DFT results

Experiment gives TiIr (P4/mmm) a volume of 14.74 Å³/atom (diffraction). PET-OMat-S (machine-learned potential) predicts that TiIr (space group Pnma) has an average volume per atom of 15.4 Å³ per atom.
hybrid DFT (HSE06) predicts that YScSb (space group P4/nmm) has an average volume per atom of 25.4 Å³ per atom.